{"compound": "Al5IrNi2Co2", "space_group": "P2/m", "method": "SevenNet-l3i5 (machine-learned potential)", "average volume per atom [Å³/atom]": 12}
{"compound": "YGe3", "space_group": "Cmcm", "system": "+2% equibiaxial strain in (100)", "method": "r2SCAN+D3(BJ)-ATM", "average volume per atom [Å³/atom]": 21}
{"compound": "Al2SeSCl2", "space_group": "Pm", "system": "uniaxial [010] strain of -2.4%", "method": "QSGW", "computed direct gap E_g,dir [eV]": 6.262, "50th-percentile optical transition energy [eV]": 10.27}
{"compound": "NiCuAl2", "space_group": "P4/mmm", "method": "GGA-PBEsol", "mean density of states in a window of roughly ±0.2 eV centred on E_F [states/eV per atom]": 0.217, "average band velocity magnitude at E_F [10⁵ m/s]": 9.116, "polycrystalline shear modulus in the Voigt-Reuss-Hill approximation [GPa]": 70.39, "Hill Young's modulus E_H [GPa]": 182.9, "elastic stiffness c11 [GPa]": 202.4, "elastic stiffness c12 [GPa]": 127.3}
{"compound": "CaHF", "space_group": "P4/nmm", "method": "HSE06 hybrid DFT", "mass density [g cm⁻³]": 2.451, "mean nearest-neighbour distance [Å]": 2.363}
{"compound": "Al3InSb2As2", "space_group": "R3m", "system": "-1.5% equibiaxial strain in (0001)", "method": "mBEEF", "E_strained − E_unstrained [meV per atom]": 5.269, "average in-plane stress (tensile positive) [GPa]": -2.025}
{"compound": "TaCoNi2", "space_group": "I4/mmm", "method": "SevenNet-l3i5 (machine-learned potential)", "lowest optical phonon frequency at Γ (imaginary shown as negative) [cm-1]": 125.6}
{"compound": "BiTlLiK", "space_group": "R3m", "method": "PET-OMAD-S (machine-learned potential)", "remark": "without LO-TO splitting", "highest-frequency Γ mode without LO–TO splitting [cm-1]": 322}
{"compound": "CaSnO3", "space_group": "P4/mbm", "method": "HSE06 hybrid DFT", "average volume per atom [Å³/atom]": 13, "expt.": "CaSnO3 (Pm-3m): volume 10.97 Å³/atom (diffraction)"}
{"compound": "CdTi4SiC2", "space_group": "P-6m2", "method": "r2SCAN+SOC", "mean density of states in a window of roughly ±0.2 eV centred on E_F [states/eV per atom]": 0.399}
{"compound": "Ni2Au2Co", "space_group": "I4mm", "method": "HSE06 hybrid DFT", "remark": "doubtful: it includes the strain energy of another functional's geometry", "formation energy from the elements [eV atom⁻¹]": 0.0}
{"compound": "Co2RuNb", "space_group": "I4/mmm", "method": "SevenNet-0 (machine-learned potential)", "remark": "doubtful: it relaxed to a cell whose proportions differ from the given one's by over 8%; without LO-TO splitting", "highest-frequency Γ mode without LO–TO splitting [cm-1]": 204}
{"compound": "C18H8N4O2", "space_group": "C2/m", "system": "uniaxial [100] strain of +2%", "method": "rVV10", "E_strained − E_unstrained [meV per atom]": 0.143, "applied uniaxial stress (σ > 0 for tension) [GPa]": 0.202}
{"compound": "TiTa2Hf3N6", "space_group": "P3m1", "method": "PBEsol+DMFT", "largest persistent d-electron local moment in the paramagnet [Bohr magnetons]": 0.075, "maximum short-time (τ = 0) d-shell moment [Bohr magnetons]": 1.402, "quasiparticle mass renormalisation": 1.040}
{"compound": "AlIn2MgCa", "space_group": "I-4m2", "method": "MACE-MPA-0 (machine-learned potential)", "average volume per atom [Å³/atom]": 26}
{"compound": "CuTiSc2", "space_group": "P4/mmm", "method": "HSE06 hybrid DFT", "computed band gap [eV]": 0.0}
{"compound": "NiMnFe2", "space_group": "Fm-3m", "method": "revTPSS", "magnetic moment per atom [μB/atom]": 2.2}
{"compound": "PbPd2Lu2Li2Si", "space_group": "R3m", "method": "GGA-PBEsol", "bulk elastic modulus [GPa]": 97}
{"compound": "Al3Ag2", "space_group": "P-3m1", "method": "PET-OMAD-S (machine-learned potential)", "formation energy from the elements [eV atom⁻¹]": 0.0}
{"compound": "SiBr3", "space_group": "R-3", "method": "HSE06+D3", "computed band gap [eV]": 5.3}
{"compound": "Zn4Rh3Ru3Cr2", "space_group": "Pmmm", "method": "SCAN+rVV10", "mean density of states in a window of roughly ±0.4 eV centred on E_F [states/eV per atom]": 0.729, "electron spin polarization in an energy window around E_F [%]": 30.09, "largest local spin magnetic moment μ_spin [Bohr magnetons]": 2.050}
{"compound": "GaPtTi", "space_group": "P63/mmc", "method": "r2SCAN meta-GGA", "elastic stiffness c33 [GPa]": 249.1, "elastic stiffness c44 [GPa]": 42.33, "Hill-averaged Poisson ratio": 0.338, "polycrystalline P-wave velocity [km s⁻¹]": 4.830, "shear sound speed (polycrystalline) [km s⁻¹]": 2.388, "elastic-constant Debye temperature T_D [K]": 321.9}
{"compound": "Tl2AgMnTe4", "space_group": "I-42m", "method": "HSE06 hybrid DFT", "mean density of states in a window of roughly ±0.2 eV centred on E_F [states/eV per atom]": 0.316, "electron spin polarization in an energy window around E_F [%]": -40.38, "largest local spin magnetic moment μ_spin [Bohr magnetons]": 4.584}
{"compound": "SnRb2H5F", "space_group": "I4mm", "method": "HSE06 hybrid DFT", "mass density [g cm⁻³]": 3.215, "mean nearest-neighbour distance [Å]": 2.126, "unit-cell parameter a [Å]": 5.937, "length of lattice vector c [Å]": 9.193, "mean bond length between the Sn site and its 6 nearest neighbours [Å]": 1.891}